[CHGNet 0.3.0 (machine-learned potential)] Al2Si2O7 (space group Fd-3m), pressure: 6 GPa: mean atomic volume = 8 Å3/atom
[PBEsol] rock-salt LaN (space group Fm-3m): mean atomic volume = 18 Å3/atom; vs measured: volume = 18.30 Å³/atom (diffraction)